Simulation summary

PBE+D3(BJ) predicts that AlB2As3 [P-3m1, no. 164] has a formation energy per atom of 0.22 eV atom⁻¹.
AM05 gives Pt2AuSn [Fm-3m, no. 225] (remark: doubtful: it includes the strain energy of another functional's geometry) a formation energy per atom of -0.18 eV atom⁻¹.
GGA-PBE predicts that NaVS2 [P-3m1, no. 164] has a formation energy per atom of -1.03 eV atom⁻¹.
GGA-PBE gives NbMo2CN2 [P3m1, no. 156] a formation energy per atom of -0.49 eV atom⁻¹.
r²SCAN predicts that ZrTiNb4N6 [C2, no. 5] has a formation energy per atom of -1.45 eV atom⁻¹.
MACE-MPA-0 (machine-learned potential) predicts that AgCd2AlTe4 [Amm2] has a formation energy per atom of -0.41 eV atom⁻¹.
GGA-PBE gives InAlCdO4 [R3m, no. 160] a formation energy per atom of -1.85 eV atom⁻¹.
r²SCAN predicts that SnWTe8 [P422] (remark: doubtful: it includes the strain energy of another functional's geometry) has a formation energy per atom of 0.08 eV atom⁻¹.
MACE-MPA-0 (machine-learned potential) predicts that GaScN2 [P3m1, no. 156] has a formation energy per atom of -0.98 eV atom⁻¹.
Experimentally, LiHF2 (R-3m) has a formation enthalpy of -942.5 kJ/mol (298.15 K, National Bureau of Standards evaluation of thermochemical data). RPBE predicts that lithium hydrogen difluoride [R-3m, no. 166] has a formation energy per atom of -2.34 eV atom⁻¹.
GGA-PBE predicts that InCuO [P4222] has a formation energy per atom of -0.44 eV atom⁻¹.
WC gives GeSn5O6 [Cm, no. 8] (remark: doubtful: it includes the strain energy of another functional's geometry) a formation energy per atom of -1.28 eV atom⁻¹.